Calculated properties

Calculations on Cu2ZnGeS4 [P1] with HSE06 hybrid DFT yield a mean atomic volume of 19 Å3/atom. With r2SCAN meta-GGA, we obtain for Ca1 Hf1 N2 [P4/nmm] a mean atomic volume of 16 Å3/atom. In experiments on Ge1 S2 (I-42d), the volume is 22.88 Å³/atom (diffraction). With DFT (PBEsol), we obtain for Ge1 S2 [P3_121] a mean atomic volume of 23 Å3/atom. Calculations on Be1 Mg2 S2 Te1 [Cmc2_1] with HSE06 hybrid DFT yield a mean atomic volume of 22 Å3/atom. With MEAM (force field), we obtain for Mn4 Ni5 [I4/mmm] ((001) plane strained biaxially by -1.5%) (remark: not the ground state) a mean atomic volume of 11 Å3/atom. Calculations on Bi1 La3 Se2 [P-3m1] ((0001) plane strained biaxially by +0.5%) with r2SCAN meta-GGA yield a mean atomic volume of 31 Å3/atom. Calculations on Cd1 Mg2 Ti1 [P4/mmm] with r2SCAN meta-GGA yield a mean atomic volume of 20 Å3/atom. With DFT (PBEsol), we obtain for KLaHf2O6 [Amm2] (at 2.5 GPa) a mean atomic volume of 13 Å3/atom. With r2SCAN meta-GGA, we obtain for Ag2 Ga1 Pd1 Sc4 [R-3m] a mean atomic volume of 19 Å3/atom. Calculations on Ni1 Pd2 Sn1 [P4/nmm] with DFT (PBEsol) yield a mean atomic volume of 15 Å3/atom. Calculations on N2 Sc3 Y1 [P6_3/mmc] ((0001) plane strained biaxially by -1.2%) with PET-MAD-S 1.6 (machine-learned potential) yield a mean atomic volume of 16 Å3/atom. Calculations on Al4 In2 P5 Sb1 [P3m1] ((10-10) plane strained biaxially by +1.5%) with PET-MAD-S 1.6 (machine-learned potential) yield a mean atomic volume of 24 Å3/atom. Calculations on Bi1 F6 Mg1 [R-3m] (at 8 GPa) with DFT (PBEsol) yield a mean atomic volume of 12 Å3/atom. Calculations on C3 Hf2 Ta2 [C2/m] with MACE-MPA-0 (machine-learned potential) yield a mean atomic volume of 13 Å3/atom. With DFT (PBEsol), we obtain for Li1 Ni5 P1 [P4/mmm] (+1.5% strain applied along the [110] axis) a mean atomic volume of 11 Å3/atom. With PET-OMat-S (machine-learned potential), we obtain for Ca1 Fe1 Ge1 O6 Sr1 [P4/nmm] a mean atomic volume of 11 Å3/atom. Calculations on C1 Te2 [P6_3/mmc] with rVV10 yield a mean atomic volume of 22 Å3/atom. Calculations on Ca1 Ni1 Sn1 [P4/nmm] (-1% strain applied along the [001] axis) with r2SCAN meta-GGA yield a mean atomic volume of 22 Å3/atom. Calculations on Ag1 Au2 Sn4 [R-3m] (at 3 GPa) with DFT (PBEsol) yield a mean atomic volume of 23 Å3/atom. Calculations on In1 Ni2 Pt1 [I-4m2] with SevenNet-l3i5 (machine-learned potential) yield a mean atomic volume of 15 Å3/atom. Calculations on Au2 Ba1 S3 Se1 Si1 [P1] with MACE-MPA-0 (machine-learned potential) yield a mean atomic volume of 27 Å3/atom. Calculations on PtCo3 [Pm-3m] (-1.6% biaxial strain in the (110) plane) with PET-OMat-S (machine-learned potential) yield a mean atomic volume of 11 Å3/atom. Calculations on ordered Cd0.75Zn0.25Se [R3m] with DFT (PBEsol) yield a mean atomic volume of 27 Å3/atom. As measured, Sn (I41/amd) has a volume of 27.05 Å³/atom (diffraction). Calculations on hcp Sn [P6_3/mmc] with DFT (PBEsol) yield a mean atomic volume of 26 Å3/atom.